Computed values

SnHfPb₂O₆ [R3]
functional: B3LYP
computed lowest direct bandgap: 4.948 eV

In4SeS3 [Cm], -0.5% biaxial strain in the (100) plane
functional: HSE06+D3(BJ)
computed lowest direct bandgap: 1.587 eV
elastic strain energy: 0.399 meV atom⁻¹
mean in-plane stress σ∥ (positive = tensile): -0.493 GPa

wurtzite-derived beryllium silicon nitride, (001) biaxial strain, ε = +1.6%
functional: GW (G0W0@r2SCAN)
computed lowest direct bandgap: 7.223 eV

AsSeBr [P3m1], constrained to the AsSeCl lattice
functional: r2SCAN0
computed lowest direct bandgap: 2.088 eV

lanthanum niobate [P4/nbm]
functional: GW (G0W0@HSE06)
computed lowest direct bandgap: 5.975 eV
measured: LaNbO4 (monoclinic fergusonite, C2/c): band gap = 4.35 eV (powder, UV-vis diffuse reflectance)

Li5PTe [P4/mmm]
functional: PBEsol+D3(BJ)
computed lowest direct bandgap: 1.614 eV

scheelite strontium tungstate [I4₁/a], uniaxial strain ∥ [110]: +1.5%, transverse dimensions constant
functional: GLLB-SC
computed lowest direct bandgap: 6.994 eV

karrooite (magnesium dititanate) [Cmcm]
functional: DSH
computed lowest direct bandgap: 5.912 eV
measured: band gap = 3.6 eV (298 K)

AlSc₂YN₄ [R-3m], external pressure of 6 GPa
functional: r2SCAN+SOC
computed lowest direct bandgap: 1.598 eV

Y2H2SeS3 [Pm], -0.75% uniaxial strain along [010]
functional: vdW-DF3-opt1
computed lowest direct bandgap: 2.068 eV

double perovskite strontium aluminum niobate, (110) in-plane biaxial strain of +1%, no out-of-plane cell relaxation
functional: DD-r2SCANH
computed lowest direct bandgap: 5.400 eV

Mg3Zn3Se5Te [P3m1]
functional: HSE06 hybrid DFT
computed lowest direct bandgap: 1.731 eV

SnGa₂ZnN₄ [Pmm2]
functional: HSE12
computed lowest direct bandgap: 1.521 eV

iridium pernitride [P2₁/c], (010) biaxial strain, ε = -2.4%
functional: HISS
computed lowest direct bandgap: 2.476 eV
elastic strain energy: 36.92 meV atom⁻¹
mean in-plane stress σ∥ (positive = tensile): -29.27 GPa

lithium gallium telluride [P3m1]
functional: HSE03
computed lowest direct bandgap: 0.835 eV
measured: LiGaTe2 (chalcopyrite, I-42d): band gap = 2.31 eV

NbTe2Br2 [P-1], +1.5% biaxial strain in the (001) plane
functional: M06-HF
computed lowest direct bandgap: 6.019 eV